DFT results

* CdHgTe2 (space group P3m1), (11-20) surface, 4.6 Å film: PBE (remark: doubtful: it includes the strain energy of another functional's geometry) E_surf 0.10 J m-2
* TaNbC (tantalum niobium carbide) (space group P2/m, no. 10), neutral Ta vacancy defect (VTa), 24-atom supercell: LDA near-Fermi-level density of states (DOS, window half-width ≈ 0.4 eV) 0.513 states/eV per atom
* hexagonal ZnTiO₃, (0001) surface plane, d_slab = 9.2 Å: WC IP 6.52 eV
* Ga₂TeSe, neutral Te vacancy defect (VTe) (site 3 of 3) in a sheet, 36-atom supercell: SCAN (remark: doubtful) IP 5.49 eV
* Sn₃Ge₂Si (space group P3m1, no. 156): PBEsol near-Fermi-level density of states (DOS, window half-width ≈ 0.4 eV) 0.060 states/eV per atom
* chalcopyrite AgInS₂ (space group I4̄2d, no. 122), (1 1 0) surface plane, d_slab = 8.4 Å: LDA IP 6.01 eV
* CaAl₂Ge₂ (calcium aluminum germanide) (space group P3̄m1, no. 164), (112̄0) surface plane, d_slab = 4.2 Å: revPBE+D3(BJ) (remark: doubtful: it includes the strain energy of another functional's geometry) E_surf 1.11 J m-2
* Ni-Ag-Cu compound NiAgCu₂ (space group P4mm, no. 99), (1 1 0) surface plane, d_slab = 3.8 Å: r2SCAN near-Fermi-level density of states (DOS, window half-width ≈ 0.2 eV) 0.867 states/eV per atom
* Sn₃SiO₈ (space group P2, no. 3): PBEsol electron effective mass m* 0.21 m_e
* Cu₃Al₂InO₆ (copper aluminum indium oxide) (space group C2/m, no. 12): PBEsol electron effective mass m* 0.60 m_e
* alpha-Fe, substitutional Ni (NiFe), with 6.25% nickel: PBE near-Fermi-level density of states (DOS, window half-width ≈ 0.4 eV) 0.917 states/eV per atom, spin polarization ratio near the Fermi energy 1.57 %, net spin magnetisation per cell 36.72 Bohr magnetons, largest atomic spin magnetic moment 2.442 Bohr magnetons
* InGaSeTe (space group R3m, no. 160), atomically thin sheet, 2-layer-thick film: HSE06@PBE computed E_gap 1.71 eV
* ZrTiH₂ (zirconium titanium hydride) (space group Pmmm, no. 47), W substituting for Ti (WTi), 1/8 substitution: PET-OMat-S (machine-learned potential) ΔE_sub 1.30 eV
* Sb₂Ge₃O₉ (space group P6₃/m, no. 176), atomically thin sheet, 1 layer thick: rev-vdW-DF2 IP 6.52 eV
* Sn₂Mo₂Se₇S (space group Pm, no. 6): revPBE near-Fermi-level density of states (DOS, window half-width ≈ 0.4 eV) 0.365 states/eV per atom
* Sn₃Si₅ (tin silicide) (space group R3m, no. 160), neutral Si vacancy defect (VSi) (site 2 of 5), 32-atom supercell: RPBE near-Fermi-level density of states (DOS, window half-width ≈ 0.4 eV) 0.144 states/eV per atom
* wurtzite GaN (space group P6₃mc, no. 186), (101̄0) surface plane, d_slab = 11.0 Å: PBEsol E_surf 1.78 J m-2
* TaMoSe4 (space group Cm), sheet, 2 layers: r2SCAN computed E_gap 0.00 eV
* TaNbN (tantalum niobium nitride) (space group Cm, no. 8), C substituting for N (CN) (site 2 of 2), with 11.1% carbon: r2SCAN (remark: doubtful: the average over energy may be far from the value at the Fermi level itself, and can even change the other way) near-Fermi-level density of states (DOS, window half-width ≈ 0.4 eV) 0.342 states/eV per atom
* famatinite-type Cu₃AsSe₄, Sn substituting for As (SnAs), 1/4 substitution: PBE near-Fermi-level density of states (DOS, window half-width ≈ 0.4 eV) 0.384 states/eV per atom
* Cd₄Te₃S (space group P4̄3m, no. 215): PBEsol shear modulus (VRH average) 14.60 GPa, VRH Young's modulus 39.60 GPa, mixing energy relative to CdTe and CdS in the F4̄3m structure 25.75 meV atom⁻¹, Poisson's ratio (Voigt–Reuss–Hill average) 0.356, longitudinal wave speed cL in a polycrystal 3.393 km/s, S-wave velocity of the polycrystalline material 1.605 km/s
* Ru-Fe-Ni compound RuFe₂Ni (space group P4/mmm, no. 123): PBEsol atomic volume 11.5 A^3/atom
* Y₂CoAgSb₂ (yttrium cobalt silver antimonide) (space group R3m, no. 160): PBEsol a-axis length 4.551 Å, cell parameter along the c axis 22.31 Å
* HgZn₂SeTe₂ (space group Imm2, no. 44), (1 0 0) surface plane, d_slab = 4.3 Å: HSE06@PBE EA 3.44 eV
* Mg₃As₂ (magnesium arsenide) (space group Pn3̄m, no. 224): rSCAN atomic volume 23.4 A^3/atom [measured: volume = 22.70 Å³/atom (diffraction)]
* Ti6AlSiC4 (space group P-6m2), neutral C vacancy (site 2 of 2), 48-atom cell, from the pure elements: r2SCAN formation energy E_f 2.65 eV
* Fe-Co compound Fe₇Co (space group Im3̄m, no. 229), neutral Fe vacancy defect (VFe) (next to 8 Fe), Fe-rich case, periodic cell with 32 atoms: SevenNet-l3i5 (machine-learned potential) formation energy E_f 1.56 eV
* CuAlO2 (space group Pna21), (100) surface, 13.0 Å film: PBEsol E_surf 1.08 J m-2
* Hf₂TiVO₈ (hafnium titanium vanadium oxide) (space group P2/m, no. 10): RPBE largest atomic spin magnetic moment 0.993 Bohr magnetons
* CuPt-ordered InGaAs2 (space group R3m), neutral Ga vacancy, 28-atom cell, from the pure elements: PBEsol formation energy E_f 3.19 eV
* WMoGe₂Si₂ (space group C2/m, no. 12), (1 0 0) surface plane, d_slab = 12.1 Å: PBE electron work function 4.47 eV
* Si₂CGe (space group R3m, no. 160): PBE a-axis length 3.558 Å, cell parameter along the c axis 17.77 Å, theoretical density 3.602 g/cc, average nearest-neighbor distance ⟨dNN⟩ 2.059 Å, shortest interatomic distance d_min 1.910 Å